{"formula": "BaGa2Se4", "sg": "Cccm, orthorhombic", "case": "(001) surface, terminated by half a layer of Ba over Se, from the bulk band edges", "xc": "r2SCAN+rVV10", "electron affinity (EA) [eV]": 2.08}
{"formula": "Sc2TiO5", "sg": "Cmc21, orthorhombic", "case": "(010) surface, terminated by O over O and ScTi", "xc": "DFT-r2SCAN", "occupied surface-state energy relative to the VBM [eV]": 0.45, "average surface stress (f_xx + f_yy)/2 (positive in tension) [N/m]": -0.3}
{"formula": "sperrylite (platinum diarsenide)", "case": "(100) surface, terminated by As over Pt", "xc": "DFT-r2SCAN", "displacement of surface arsenic atoms away from the middle of the slab [Å]": -0.07}
{"formula": "cobalt zirconium hexafluoride", "sg": "R-3m, rhombohedral", "xc": "r2SCAN+U", "hull distance [meV atom⁻¹]": 23, "volumetric mass density [g cm⁻³]": 3.32}
{"formula": "bridgmanite (magnesium metasilicate)", "sg": "Pnma, orthorhombic", "case": "Mg_i center, at the defect's most favorable μ limit", "xc": "r2SCAN with HSE06 band edges", "remark": "further charges may be stable", "formation energy for E_F in the middle of the band gap [eV]": 6.68}
{"formula": "double perovskite Ba2DySbO6", "case": "Dy_Ba center", "xc": "DD-RSH-CAM", "remark": "4f levels left out", "(+/−) level relative to the valence band maximum [eV]": 5.27, "(+/−) level's depth below the conduction band minimum [eV]": 1.80, "(−/3−) level relative to the valence band maximum [eV]": 5.57, "(−/3−) level's depth below the conduction band minimum [eV]": 1.50}
{"formula": "Ba2CaSeO6", "sg": "Fm-3m", "case": "(111) surface, ending in half a plane of Ca over Ba", "xc": "DFT-r2SCAN", "surface energy per unit area [J m⁻²]": 1.24}
{"formula": "RbBe2P3O10", "sg": "C2/c", "case": "O vacancy, site 8f at 0.2 0.12 0.6", "xc": "r2SCAN with HSE06 band edges", "remark": "further charges may be stable", "(2+/0) level relative to the valence band maximum [eV]": 2.32, "(2+/0) level's depth below the conduction band minimum [eV]": 5.28}
{"formula": "zircon-type lutetium vanadate", "sg": "I41/amd, tetragonal", "xc": "DFT-r2SCAN", "volume [Å³ per atom]": 12.8, "measured": "volume = 12.80 Å³/atom (298 K, diffraction)"}
{"formula": "M-terbium orthotantalate", "case": "Tb_i center", "xc": "DFT-HSE06", "remark": "4f levels left out", "(3+/2+) level relative to the valence band maximum [eV]": 3.77, "(3+/2+) level's depth below the conduction band minimum [eV]": 1.94, "(2+/+) level relative to the valence band maximum [eV]": 4.12, "(2+/+) level's depth below the conduction band minimum [eV]": 1.58, "(+/0) level relative to the valence band maximum [eV]": 4.70, "(+/0) level's depth below the conduction band minimum [eV]": 1.01}
{"formula": "Ba2BiIrO6", "sg": "P-1, triclinic", "case": "(111) surface, terminated by half a layer of Bi over Ba, from the bulk band edges", "xc": "DFT-HSE06", "ionisation energy [eV]": 3.78}
{"formula": "Bi4(P2Se6)3", "sg": "P-1, triclinic", "case": "F_Se center, Wyckoff 2i, x = 0.17, y = 0.78, z = 0.3, growth conditions giving the defect its lowest formation energy", "xc": "r2SCAN+rVV10 with HSE06 band edges", "remark": "further charges may be stable", "formation energy for E_F in the middle of the band gap [eV]": 0.60}